Compound  Symmetry  System  Theory  Remark  Result  experiment
CrSi₂  P6₄22, no. 181  pressurized to 1.5 GPa  PET-OMat-S+D3(BJ) (machine-learned potential)  -  atomic volume 11.4 A^3/atom  CrSi2 (P6422) at ambient pressure: volume = 12.02 Å³/atom (diffraction)
ordered In₀.₅Ga₀.₅Se  P4/mmm, no. 123  +1.5% (001) biaxial strain  SCAN  -  calculated band-gap energy 0.00 eV  -
matlockite PbFCl  -  pressurized to 1 GPa  r²SCAN  -  Tm 933.6 K  PbFCl (P4/nmm) at ambient pressure: melting point = 874 K
ordered In₀.₂₅Ga₀.₅Al₀.₂₅P  Pm, no. 6  -  rSCAN  -  hole effective mass (harmonic mean over directions) 0.305 m0  -
H12CuSnN2O6  P-1  +3% biaxial strain in the (100) plane  PET-OMat-S+D3(BJ) (machine-learned potential)  -  strain energy Es 3.095 meV/atom; mean in-plane stress (negative in compression) 1.926 GPa  -
Pd  -  -  PW91  -  bulk modulus K 173 GPa  bulk modulus = 176 GPa (cast)
Ru₃LaSiSb  P6̄m2, no. 187  -  PBE  doubtful: it includes the strain energy of another functional's geometry  heat of formation -0.30 eV per atom  -
Co2OF3  Imma  -  PBE+U  -  length of lattice vector a 6.253 Å; lattice parameter b 6.827 Å; unit-cell edge length c 6.379 Å  -